Computed values

MgPSe3, substitutional Te impurity at the Se site (TeSe) in a sheet, 1 in 24
functional: DFT (LDA)
theoretical largest energy gap near the Fermi level: 1.965 eV
theoretical E_LUMO − E_HOMO: 1.965 eV

rhombohedral GdTlS2 (R-3m), substitutional P impurity at the S site (PS), 7.14% P
functional: hybrid DFT (HSE06)
theoretical largest energy gap near the Fermi level: 1.312 eV
theoretical E_LUMO − E_HOMO: 0.000 eV

rhombohedral MnCr2SnO6 (R3)
functional: SOGGA
theoretical largest energy gap near the Fermi level: 0.862 eV
theoretical E_LUMO − E_HOMO: 0.862 eV

In3Al2P5 (Cm)
functional: HISS
theoretical largest energy gap near the Fermi level: 2.449 eV
theoretical E_LUMO − E_HOMO: 2.449 eV
expt.: In3Al2P5 (alloy, P63mc): band gap = 2.23 eV (nanostructure, 300 K, photoluminescence)